Benchmark for C12H32O22Yb2 (P-1)

Volume. Calculations give 8.44 Å³/atom with r²SCAN+rVV10. Measurements give 8.94 Å³/atom (100 K, diffraction).